Computed values

When the (100) facet of GaLaRh (space group P4/nmm, #129) (6.4 Å film) is calculated with HSE12s, the calculated energy gap is 0.0 eV.

We ran HSE06 hybrid DFT on a two-dimensional (2D) nanosheet of AsBiSe3 (space group R3m, #160) (1 layer) and found that its calculated lowest direct band-gap energy E_dir is 1.631 eV.

We ran EV93 on the (10-10) facet of CaO2Zn (space group P3_121, #152) (6.3 Å film) and found that its valence band maximum below the vacuum level is 4.2 eV.

When HfZrTaS6 (space group Cm) is calculated with r2SCAN+D3(BJ), the cell volume per atom is 21 Å3/atom.

We ran PET-OMAD-S (machine-learned potential) on Bi substituting for Sb in Cu5Sb (space group C2/m) (1 in 6) and found that its substitutional energy is 0.6 eV.

When the (001) surface of K3WS4 (space group I-43m) (7.6 Å film) is calculated with r2SCAN meta-GGA, the surface formation energy is 0.3 J/m2.

When AgCoRu2 (space group P3m1, #156) is calculated with r2SCAN meta-GGA, the magnetic moment is 0.4 Bohr magnetons per atom.

When the (101) facet of Ge3Ti4V (space group I4/mcm, #140) (11.1 Å film) is calculated with DFT (PBEsol), the density of states within about 0.2 eV of the Fermi energy is 1.061 states/eV per atom.

We ran HSE06 hybrid DFT on Au3CuIn8 (space group P422, #89) and found that its density of states within about 0.4 eV of the Fermi energy is 0.305 states/eV per atom and its AuIn2–CuIn2 mixing energy (I4/mcm endmembers as reference) is -5.530 meV/atom.

We ran SevenNet-0 (machine-learned potential) on a neutral Fe-on-Si antisite defect (FeSi) (next to 1 Fe, 6 Mn and 6 Si) in FeMn3Si4 (space group R3, #146) (32-atom cell, from the pure elements) and found that its formation energy is 1.4 eV.

We ran TASK on the (110) facet of CuTi2W (space group P4/mmm, #123) (8.9 Å film) and found that its density of states within about 0.2 eV of the Fermi energy is 0.876 states/eV per atom.

When Al substituting for Ta in ferroelectric LiTaO3 (space group R3c) (1 in 8) is calculated with DD-RSH-CAM (remark: doubtful), the calculated max. energy gap near EF is 2.406 eV. Experiment gives undoped LiTaO3 (R3c) a band gap of 4.5 eV (UV absorption edge).

We ran SevenNet-0 (machine-learned potential) on the (110) surface of Fe2NiGa (space group F-43m) (8.0 Å film) and found that its surface formation energy is 1.6 J/m2.

We ran DFT (PBEsol) on AsLaRu2Si (space group I4mm, #107) and found that its calculated energy gap is 0.0 eV.

When ordered CaMg5Al0.5Ga1.5 (space group C2, #5) is calculated with r2SCAN meta-GGA, the cell volume per atom is 23 Å3/atom.

When a neutral O vacancy (next to 2 Ti) in Ba3Ti2MoO9 (space group P-3m1) (30-atom cell, from the pure elements) is calculated with r2SCAN meta-GGA, the formation energy is 6.0 eV.

When the (010) facet of OTi6 (space group Cmmm, #65) (4.1 Å film) is calculated with r2SCAN meta-GGA, the surface formation energy is 2.6 J/m2.

When the (11-20) surface of Ga3AlPSb3 (space group P3m1) (8.4 Å film) is calculated with r2SCAN meta-GGA, the calculated lowest direct band-gap energy E_dir is 1.500 eV.

When InPtSr (space group Pnma, #62) is calculated with r2SCAN-L, the calculated energy gap is 0.0 eV.

When ordered BiAsSe2Te0.5S0.5 (space group P2/m, #10) is calculated with MACE-MPA-0+D3(BJ) (machine-learned potential), the formation energy is -0.2 eV/atom.

When a S dopant on a Br site (SBr) (next to 1 Ca and 2 Pb) in a sheet of Br6Ca2Pb (1 in 18) is calculated with PET-OMat-S (machine-learned potential), the substitutional energy is 1.9 eV.

When the (100) facet of Cu5In (space group Cmmm, #65) (5.7 Å film) is calculated with r2SCAN meta-GGA, the electron work function is 4.4 eV.

When Ga2GeO6Zn (space group P-3m1, #164) is calculated with PBE0, the calculated max. energy gap near EF is 2.060 eV and the calculated energy of the lowest unoccupied state relative to the highest occupied state is 2.060 eV.

When a Pb dopant on an In site (PbIn) in ordered In0.25Ga0.75P0.25As0.75 (space group R3m, #160) (1 in 4) is calculated with DFT (PBEsol) (remark: doubtful), the substitutional energy is 1.3 eV.